{"formula": "hcp technetium", "sg": "P6₃/mmc, #194", "xc": "DFT-HSE06", "length of lattice vector a [Å]": 2.719, "c-axis length [Å]": 4.347, "observed": "a = 2.738, c = 4.394 Å (hP2, 298 K)"}
{"formula": "cubic BaB₆ (barium hexaboride)", "sg": "Pm3̄m, #221", "xc": "PBE+D3", "length of lattice vector a [Å]": 4.237, "observed": "a = 4.28 Å (CaB6 type, X-ray diffraction)"}
{"formula": "β-potassium sulfate", "xc": "MS2", "B0 [GPa]": 32}
{"formula": "BaSm2ZnO5", "sg": "Pnma", "xc": "BLYP", "ΔHf [eV/atom]": -2.9}
{"formula": "Ce3Al", "sg": "P63/mmc", "xc": "rVV10", "ΔHf [eV/atom]": -0.2, "observed": "formation enthalpy = -22 kcal/mol, or -0.239 eV/atom (298 K)"}
{"formula": "NdN", "sg": "Fm-3m", "xc": "DFT-PBEsol", "length of lattice vector a [Å]": 5.110, "observed": "a = 5.15 Å (NaCl type)"}
{"formula": "D-type erbium(III) sulfide", "xc": "DFT-HSE06", "remark": "4f levels left out", "calculated direct band gap [eV]": 2.31, "observed": "band gap = 2.58 eV (monoclinic, single crystal)"}
{"formula": "Y2Mo4O15", "sg": "P21/c", "xc": "HSEsol", "calculated electronic band gap [eV]": 4.9, "observed": "optical gap = 3.5 eV (roughly, from a Tauc plot for an indirect gap, at an unstated temperature, by diffuse reflectance, on a powder)"}
{"formula": "Co4Nb2O9", "sg": "P-3c1", "xc": "r2SCAN+rVV10", "calculated electronic band gap [eV]": 1.0}
{"formula": "rhombohedral Fe₃Y", "sg": "R3̄m, #166", "xc": "BLYP", "spin contribution to the Y magnetic moment [Bohr magnetons]": 0.29, "spin contribution to the Fe magnetic moment [Bohr magnetons]": 2.28, "observed": "ordered moment = 1.77 μB (polycrystal, for Fe, 2 K, mean over Fe sites)"}
{"formula": "orthorhombic tin monosulfide", "sg": "Pnma, #62", "xc": "r2SCANh", "V/N [Å³/atom]": 26, "observed": "volume = 24.54 Å³/atom (diffraction)"}
{"formula": "trigonal Zn₂CaP₂", "sg": "P3̄m1, #164", "xc": "revTPSS", "length of lattice vector a [Å]": 4.006, "c-axis length [Å]": 6.768, "observed": "a = 4.038, c = 6.836 Å (CaAl2Si2 type, X-ray diffraction)"}